r²SCAN gives the (011) surface of IrCu3 [Pnma] a surface formation energy of 2.02 J m-2.
HSE06 predicts that cubic BN [F-43m] has a calculated smallest direct gap of 10.59 eV. As measured, BN (hexagonal (layered), P63/mmc) has a smallest direct gap of 6.42 eV (film, 300 K, photocurrent excitation spectroscopy).